First-principles data

Calculations on C10H2F4O2S [P-1] with HSE06+D3 yield a cell parameter a of 5.705 Å, a lattice constant b of 8.251 Å, a unit-cell edge length c of 10.96 Å, a mass per unit volume of 1.894 g cm⁻³ and a mean nearest-neighbour distance of 1.308 Å. Measurements on it find a = 5.802 Å (single crystal, 120 K, single-crystal X-ray diffraction, on the paper's own axes).

With DFT-PBEsol, we obtain for Pd8Ag [I4/mmm] a DOS near EF (about ±0.2 eV) of 1.444 states/eV per atom.

Calculations on ReCoIn [I4mm] with PBEsol+DMFT yield a largest long-lived d-shell local moment in the paramagnetic state of 0.280 Bohr magnetons, a maximum instantaneous local moment of a d shell of 1.439 Bohr magnetons and a quasiparticle mass enhancement 1/Z of 1.289.

With DFT-PBEsol, we obtain for Cu2PdCo2 [C2/m] (parallel magnetic moments) a volume of 11.7 Å³ per atom.